Simulation summary

crystal & space group & case & method & remark & result & experiment \\
\hline
InGaAsSb(11-20) surface & No. 156 & d_slab = 6.4 Å & PBEsol & - & ionization potential (IP) 4.95 eV & - \\
W3Mo & No. 166 & - & MACE-MPA-0 (machine-learned potential) & - & formation enthalpy 0.00 eV/atom & - \\
MgGeN2(11-20) surface & No. 156 & d_slab = 6.5 Å & HSE06 & - & computed VBM–CBM gap 2.20 eV & MgGeN2 (Pna21): band gap 4.28 eV (film, optical transmittance) \\
HfZrS4 & - & sheet & HSE06 & - & ionization potential (IP) 6.93 eV & - \\
MoSeS & No. 164 & Bi dopant on a Mo site (next to 6 S), 1 in every 12 substituted & PBE+D3(BJ) & doubtful & total spin magnetic moment of the cell 0.150 μB; largest on-site spin moment 0.045 μB & - \\
CdCO3 & Pnma & - & r2SCAN & - & conduction-band effective mass 0.59 mₑ & - \\
HfCl4 & P-1 & neutral Cl vacancy (1-fold site), 30-atom cell, Cl-rich & LDA & doubtful: it includes the strain energy of another functional's geometry & formation enthalpy 4.19 eV & - \\
MgAl & No. 166 & - & optB88-vdW & - & D(E) averaged from about 0.4 eV below to about 0.4 eV above EF 0.427 states/eV per atom & - \\
AgInSe2 & No. 129 & - & WC & - & computed VBM–CBM gap 0.00 eV & AgInSe2 (I-42d): band gap 1.18 eV \\
Ni(001) surface & - & d_slab = 3.5 Å & LDA & - & D(E) averaged from about 0.2 eV below to about 0.2 eV above EF 1.683 states/eV per atom; spin polarisation of the electronic states near the Fermi level -78.91 %; largest on-site spin moment 0.717 μB & - \\
LiAgF2 & I-42d & (110) surface, 7.3 Å film & PBE & - & mean distance to the closest neighbouring atom 1.916 angstrom; film thickness measured between the outermost atomic centers 6.330 angstrom; minimum atomic pair distance r_min 1.781 angstrom & - \\
Fe2PtPd(110) surface & No. 47 & d_slab = 6.5 Å & PBEsol & - & D(E) averaged from about 0.2 eV below to about 0.2 eV above EF 0.857 states/eV per atom; spin polarisation of the electronic states near the Fermi level -66.92 %; largest on-site spin moment 3.064 μB & - \\
BaCl2 & - & slab cut parallel to the (001) plane, approximately 9 Å thick, with I on the outermost Cl sites & LDA & - & ionization potential (IP) 6.64 eV & - \\
2H-Si & - & - & WC & - & computed minimum direct energy gap 0.990 eV & Si (Fd-3m): smallest direct gap 3.4 eV (298 K, at Γ) \\
SnGe & No. 186 & Al dopant on a Sn site, 1 in every 18 substituted & MACE-MPA-0 (machine-learned potential) & - & energy of substitution 0.11 eV & - \\
BiSbSeTe2 & - & neutral Sb antisite on the Bi site in a sheet, 35-atom supercell, elemental reference states & PBEsol & doubtful: it includes the strain energy of another functional's geometry & formation enthalpy 0.31 eV & - \\
ZrPtS2Se2 & No. 6 & 2D sheet, 1-layer-thick film & HSE06@PBE & - & computed minimum direct energy gap 1.759 eV & - \\
In5GaAl4P4As6 & No. 6 & - & PBE0 & - & computed VBM–CBM gap 2.14 eV & - \\
InP(110) surface & - & d_slab = 8.4 Å & optB86b-vdW & - & ionization potential (IP) 5.36 eV & ionisation energy 5.85 eV ((110) face, photoemission) \\
alpha-SnSe & Pnma & - & PET-MAD-S 1.6 (machine-learned potential) & doubtful: it includes the strain energy of another functional's geometry & formation enthalpy -0.44 eV/atom & formation enthalpy -88.7 kJ/mol (298.15 K) \\
InGa2AlO6 & No. 146 & neutral Ga monovacancy (site 2 of 2), 40-atom supercell, elemental reference states & PBE & doubtful: it includes the strain energy of another functional's geometry & formation enthalpy 8.94 eV & - \\
Al3Sb2As(11-20) surface & No. 156 & d_slab = 4.3 Å & SCAN & - & computed minimum direct energy gap 1.974 eV & - \\
PaIr3 & No. 123 & Ru dopant on an Ir site (site 2 of 2), 1-in-24 doping, with +2.4% equibiaxial strain parallel to (001) & PET-OMat-S (machine-learned potential) & - & energy of substitution 0.59 eV & - \\
HgMnO3 & No. 221 & Ag dopant on a Hg site, Ag doping level: 12.5% & PBEsol & doubtful & D(E) averaged from about 0.4 eV below to about 0.4 eV above EF 0.429 states/eV per atom; spin polarisation of the electronic states near the Fermi level 68.30 % & - \\
hexagonal WSi2(0001) surface & No. 180 & d_slab = 6.6 Å & PBE & doubtful: it includes the strain energy of another functional's geometry & surface energy per unit area 2.01 J/m2 & - \\
WMoS4 & No. 187 & neutral native Mo interstitial, supercell size: 24 atoms & PBE+D3(BJ) & doubtful: the moment doesn't fit the electron count, so bands are partly filled on this k-mesh & total spin magnetic moment of the cell 0.520 μB; largest on-site spin moment 0.188 μB & - \\
CoAuInBi & Pmn21 & (010) surface, 14.2 Å film & PBEsol & - & WF 4.20 eV & - \\
FeCoPt & No. 44 & - & MACE-MPA-0 (machine-learned potential) & - & lowest zone-center optical phonon frequency (negative if imaginary) 129.6 cm^-1 & - \\
KMgAs & No. 129 & Cu dopant on a Mg site, 1 in every 8 substituted & PET-OMat-S+D3(BJ) (machine-learned potential) & - & energy of substitution 1.81 eV & - \\
Na2Li4InSb(10-10) surface & No. 166 & d_slab = 4.2 Å & PBEsol & - & mean distance to the closest neighbouring atom 2.820 angstrom; film thickness measured between the outermost atomic centers 5.719 angstrom; minimum atomic pair distance r_min 2.673 angstrom & - \\
B2 RuAl(110) surface & - & d_slab = 6.4 Å & LDA & doubtful: it includes the strain energy of another functional's geometry & surface energy per unit area 2.65 J/m2 & - \\
Cd2Zn2Te3Se & No. 160 & - & Stillinger-Weber (force field) & doubtful: the cell and its end members may not have kept one structure & enthalpy of mixing ΔH_mix from the R3m end members CdZnTe2 and CdZnSe2 40.89 meV per atom & - \\